With SevenNet-0 (machine-learned potential), we obtain for tetragonal NiCoSi4 (P4/mmm, No. 123) (-4.5% biaxial strain parallel to (001), zero out-of-plane strain) (remark: without LO-TO splitting) a highest optical phonon frequency at Γ of 445 cm-1.
Calculations on zinc-blende GaBi (F-43m) (+1% uniaxial strain along [110]) with DFT-PBEsol yield a V/N of 32 Å3/atom.
Calculations on a 2D sheet of GeBiSbTe4 (uniaxial ΔL/L0 = +1% along the in-plane direction orthogonal to a shortest lattice vector) with DFT (LDA) yield a theoretical minimum direct band gap of 0.947 eV.
Calculations on hexagonal SrFI (P6_3/mmc, No. 194) with GLLB-SC yield a CBM effective mass of 0.47 mₑ.
Calculations on In3Ga3Al2N8 (P3m1) with DFT (LDA) yield a theoretical minimum direct band gap of 0.545 eV.
Calculations on HgZnS2 (P63mc) (+2.25% uniaxial strain along [1-100], other dimensions held) with PBE+D3(BJ) yield a CBM effective mass of 0.08 mₑ.
With DFT-PBE, we obtain for SnSi7 (Pm) (-1% biaxial strain in the (001) plane) an a-axis length of 7.858 angstrom, a length of lattice vector b of 3.923 angstrom, a lattice constant c of 11.97 angstrom, a crystallographic density Dx of 3.003 g/cm³, an average nearest-neighbor distance of 2.385 angstrom and a smallest first-neighbour distance of tin of 2.538 angstrom.
With rigid-ion Morse (force field), we obtain for orthorhombic CoMgO2 (Pmn2_1, No. 31) (-1% biaxial strain parallel to (010)) a V/N of 12 Å3/atom.
With DFT-PBEsol, we obtain for delafossite CuRhO2 (R-3m) (+1.6% uniaxial strain along [1-100], other dimensions held) (remark: doubtful) a CBM effective mass of 0.53 mₑ.
As measured, BN (hexagonal layered, P63/mmc) has a smallest direct gap of 6.36 eV (film, 300 K, photocurrent excitation spectroscopy). With DFT-r2SCAN, we obtain for BN (P63/mmc) (started as NiAs type) a theoretical minimum direct band gap of 5.397 eV.
With PET-OMAD-S (machine-learned potential), we obtain for monoclinic Sn4Li3Pt (P2/m, No. 10) (remark: doubtful: it relaxed to a cell whose proportions differ from the given one's by over 8%; without LO-TO splitting) a highest optical phonon frequency at Γ of 434 cm-1.
Calculations on tetragonal CuNi (I4_1/amd, No. 141) (+1.5% biaxial strain parallel to (001)) with DFT-PBE (remark: doubtful) yield an out-of-plane strain ε⊥ for the (001) orientation of -1.969 %.
Experiment gives MgTl (Pm-3m) a = 3.628 Å (CsCl type). With DFT-PBEsol, we obtain for B2 MgTl (Pm-3m) an a-axis length of 3.616 angstrom, a crystallographic density Dx of 8.030 g/cm³, an average nearest-neighbor distance of 3.132 angstrom, a smallest first-neighbour distance of magnesium of 3.132 angstrom and a longest Mg bond length in the first coordination shell of 3.132 angstrom.
With HSE06@PBE, we obtain for Ag2PbSbI (P3m1) a theoretical minimum direct band gap of 1.145 eV.
When Y2O3 (Ia-3) at ambient pressure is measured, the band gap is 5.6 eV (approximate value). With BLYP, we obtain for rhombohedral Y2O3 (R-3c, No. 167) (at p = 2 GPa) a theoretical minimum direct band gap of 4.857 eV.
Calculations on orthorhombic ZnNa2SiO4 (C222_1, No. 20) with DFT-PBE yield a theoretical minimum direct band gap of 3.446 eV.
With HSE06@PBE, we obtain for tetragonal SnGeSe4 (I-4, No. 82) a theoretical minimum direct band gap of 2.260 eV.
With DFT-PBEsol, we obtain for a 2D sheet of PbPSe3 (in the PbPTe3 lattice) an E_vac − E_CBM of 4.7 eV.
Calculations on HfZr2Nb2O10 (R-3m) with MACE-MPA-0 (machine-learned potential) (remark: without LO-TO splitting) yield a highest optical phonon frequency at Γ of 543 cm-1.
With SevenNet-l3i5 (machine-learned potential), we obtain for InHgO (P4/mmm) (remark: doubtful: it relaxed to a cell whose proportions differ from the given one's by over 8%) a compression modulus of 84 GPa.
With PET-OMAD-S (machine-learned potential), we obtain for monoclinic Ge3Si (C2/m, No. 12) (+0.8% biaxial strain parallel to (100)) a strain energy per atom of 1.376 meV/atom and a half-trace of the in-plane stress tensor (compression negative) of 1.233 GPa.
With PBEsol+D3(BJ), we obtain for rhombohedral GaIn3P4 (R3m, No. 160) (-2.4% biaxial strain parallel to (0001), zero out-of-plane strain) a directional harmonic mean hole mass ⟨1/mh*⟩⁻¹ of 0.188 mₑ, a strain energy per atom of 15.62 meV/atom and a half-trace of the in-plane stress tensor (compression negative) of -4.628 GPa.
With MACE-MPA-0 (machine-learned potential), we obtain for cubic RuSi2 (Fm-3m, No. 225) (in the CoSi2 lattice) a lowest zone-centre optic mode frequency (negative when imaginary) of 357.7 cm-1.
With DFT-PBEsol, we obtain for hexagonal LaH2F (P6/mmm, No. 191) (ε = +2% along [11-20], all other strain components zero) (remark: without LO-TO splitting) a highest optical phonon frequency at Γ of 1100 cm-1.
Calculations on tetragonal CuPt (P4/mmm, No. 123) with MEAM (force field) yield a lowest zone-centre optic mode frequency (negative when imaginary) of 148.5 cm-1.
With r²SCAN+rVV10, we obtain for CrSb2F12 (P-1) a V/N of 13 Å3/atom.
When AgI (P6mm) is measured, the volume is 34.45 Å³/atom (diffraction). With SevenNet-0+D3(BJ) (machine-learned potential), we obtain for AgI-IV a V/N of 30 Å3/atom.
With DFT-PBE, we obtain for monoclinic Al2Ga2Sb3As (Pm, No. 6) (remark: doubtful: the gap is so narrow that the bands may be inverted) a CBM effective mass of 0.03 mₑ.
Measurements on unstrained WP (Pnma) find a density of 12.4 g/cm³. Calculations on WP (P-6m2) (+1.5% biaxial strain in the (0001) plane) with DFT-PBEsol yield an a-axis length of 3.261 angstrom, a lattice constant c of 3.163 angstrom, a crystallographic density Dx of 12.25 g/cm³, an average nearest-neighbor distance of 2.459 angstrom, a smallest first-neighbour distance of phosphorus of 2.459 angstrom and a longest P bond length in the first coordination shell of 2.459 angstrom.
Calculations on Pb2CdSeTe2 (P-3m1) with DFT-PBE (remark: without LO-TO splitting) yield a highest optical phonon frequency at Γ of 129 cm-1.
Calculations on Ta3VO10 (Amm2) with HSEsol yield a theoretical band gap of 3.4 eV.
With DFT (LDA), we obtain for trigonal ZrHfS4 (P-3m1, No. 164) a theoretical band gap of 0.5 eV.